When the (001) GdFeO3-type YVO<sub>3</sub> surface (film 10.4 angstroms in thickness) is calculated with PET-OMat-S (machine-learned potential), the surface energy is 1.39 J/m2. We ran r²SCAN on a neutral Rb self-interstitial in RbCuC<sub>2</sub> [P4<sub>2</sub>/mmc, #131] (32-atom supercell, referenced to the pure elements) and found that its formation energy is 0.29 eV. When ZnV<sub>2</sub>O<sub>6</sub> [Amm2, #38] is calculated with PBEsol+U, the bulk modulus is 75 GPa. As measured, ZnV2O6 (monoclinic ambient phase, C2/m) has a bulk modulus of 129 GPa (300 K, high-pressure synchrotron powder XRD). When Hf<sub>3</sub>ZrCr<sub>2</sub>Mn<sub>6</sub> [R3m, #160] is calculated with PBEsol+DMFT, the largest lasting moment of a d shell in the paramagnet is 0.703 μB, the largest instantaneous moment of a d shell is 2.139 μB and the mass enhancement of the quasiparticles is 1.657. We ran r²SCAN on the (11-20) YScCSe surface [P6<sub>3</sub>mc, #186] (film 9.0 angstroms in thickness) and found that its mean distance to the nearest neighbour is 2.358 Å, its distance between the film's outermost nuclei is 8.323 Å and its shortest distance between two atoms is 2.143 Å. When a neutral Ba vacancy (5-fold site) in Ba<sub>2</sub>OFAt [C2/m, #12] (30-atom supercell, referenced to the pure elements) is calculated with r²SCAN (remark: doubtful: it includes the strain energy of another functional's geometry), the formation energy is 8.42 eV. When a neutral Si vacancy (9-fold site) in La<sub>2</sub>PtSi<sub>2</sub> [C2/m, #12] (30-atom supercell, referenced to the pure elements) is calculated with PBEsol, the formation energy is 2.38 eV. When the (11-20) Fe<sub>2</sub>Co<sub>3</sub>Pd<sub>3</sub> surface [P3m1, #156] (film 5.3 angstroms in thickness) is calculated with HSE06, the computed band gap is 0.00 eV. We ran AM05 on Sr<sub>2</sub>LaLuF<sub>10</sub> [C2, #5] (remark: doubtful) and found that its mean electron effective mass is 4.91 m_e. We ran PBEsol+U on the (001) wolframite-type InVO<sub>4</sub> surface [P2/c, #13] (film 7.4 angstroms in thickness) and found that its electron affinity is 4.69 eV. We ran r²SCAN on a neutral Y vacancy (6-fold site) in Y4GaN3 [P63/mmc] (48-atom cell) (remark: doubtful) and found that its density of states within about 0.4 eV of the Fermi level is 0.240 states/eV per atom. We ran MEAM (force field) on the (100) MoPd<sub>7</sub> surface [I4/mmm, #139] (film 5.8 angstroms in thickness) and found that its surface energy is 1.83 J/m2. When Hf<sub>2</sub>CSe [R3m, #160] is calculated with r²SCAN, the density of states within about 0.4 eV of the Fermi level is 0.164 states/eV per atom. We ran r²SCAN on Ti<sub>3</sub>CrN<sub>4</sub> [Cmmm, #65] and found that its net magnetic moment is 0.22 μB/atom. When the (001) inverse trirutile WV<sub>2</sub>O<sub>6</sub> surface (film 12.9 angstroms in thickness) is calculated with BEEF-vdW, the net magnetic moment is 0.37 μB/atom. We ran r²SCAN on substitutional Fe on the W site in beta-WO<sub>3</sub> [Pbcn, #60] (on 1 of 8 sublattice sites) and found that its net spin moment of the cell is 2 μB and its largest spin moment on one atom is 1.860 μB. We ran rev-vdW-DF2 on a neutral Pt antisite on the Rh site in RhPt [I4<sub>1</sub>/amd, #141] (32-atom supercell, Pt-rich conditions) (remark: doubtful: it includes the strain energy of another functional's geometry) and found that its formation energy is 0.05 eV. We ran r²SCAN on a neutral Pb vacancy (site 1 of 4) in Pb<sub>7</sub>S<sub>2</sub>Se<sub>5</sub> [C2/m, #12] (42-atom simulation cell) and found that its computed widest gap near the Fermi level is 0.750 eV and its computed gap between filled and empty levels is 0.000 eV. We ran HSE06 on a two-dimensional structure of In<sub>2</sub>PbF<sub>4</sub> [I4/mmm, #139] (4-layer) and found that its ionization energy is 4.76 eV. When HgZnTe2 [I-42d] is calculated with PET-OMat-S (machine-learned potential), the shear modulus (Hill average) is 17.38 GPa, the Young's modulus (Hill average) is 45.08 GPa, the elastic constant C11 is 51.02 GPa, the elastic constant C12 is 30.28 GPa, the elastic constant C13 is 29.96 GPa and the elastic constant C33 is 50.42 GPa. When a neutral Y antisite on the Bi site in Y<sub>2</sub>Ge<sub>2</sub>Bi [P4/mbm, #127] (30-atom supercell, referenced to the pure elements) is calculated with HSE06 (remark: doubtful: it includes the strain energy of another functional's geometry), the formation energy is -1.32 eV. When the (100) Fe<sub>2</sub>Ni<sub>5</sub> surface [C2/c, #15] (film 10.9 angstroms in thickness) is calculated with r²SCAN, the net magnetic moment is 1.40 μB/atom. We ran PBEsol on a (110)-oriented film of NiCu<sub>4</sub> (~8 Å thick ({210} of the parent cubic lattice), outermost Cu replaced by Ir) and found that its computed band gap is 0.00 eV. We ran LDA on a neutral Hf vacancy (6-fold site) in Hf<sub>2</sub>Pd [Fd-3m, #227] (24-atom supercell, Pd-rich conditions) (remark: doubtful: it includes the strain energy of another functional's geometry) and found that its formation energy is 2.61 eV. We ran DD-r2SCANH on MgVO3 [Cmcm] and found that its computed gap between filled and empty levels is 5.532 eV and its largest spin moment on one atom is 1.041 μB. When substitutional Ge on the Sb site in K<sub>2</sub>Li<sub>4</sub>AsSb [Pmm2, #25] (on 1 of 4 sublattice sites) is calculated with DD-PBE0, the computed gap between filled and empty levels is 0.819 eV, the net spin moment of the cell is 1 μB and the largest spin moment on one atom is 0.304 μB. We ran PBEsol on LaY<sub>5</sub>Ni<sub>4</sub>Au<sub>4</sub> [P1, #1] and found that its formation energy is -0.65 eV/atom. We ran r²SCAN on substitutional Nb on the Hf site in Hf<sub>2</sub>Ge [I4/mcm, #140] (on 1 of 16 sublattice sites) and found that its lattice constant a is 6.579 Å, its lattice constant c is 5.275 Å, its mean distance from the doped site to its 15 nearest neighbours is 3.181 Å and its change in volume per atom is -0.883 %. We ran HSE06 on the (10-10) Zr<sub>3</sub>Ir<sub>2</sub>AuAl<sub>3</sub> surface [P-62m, #189] (film 6.3 angstroms in thickness) and found that its computed band gap is 0.00 eV. When Cd<sub>4</sub>HgS<sub>3</sub>Te<sub>2</sub> [Cm, #8] is calculated with HISS, the computed smallest direct gap is 1.301 eV. When substitutional K on the Sr site (12-fold site) in n = 2 Ruddlesden–Popper Sr<sub>3</sub>Ti<sub>2</sub>O<sub>7</sub> (on 1 of 6 sublattice sites) is calculated with mTASK, the net spin moment of the cell is 1 μB and the largest spin moment on one atom is 0.229 μB. When In<sub>5</sub>Sn<sub>2</sub> [C2/m, #12] is calculated with HSE06 (remark: doubtful: it includes the strain energy of another functional's geometry), the formation energy is 0.05 eV/atom.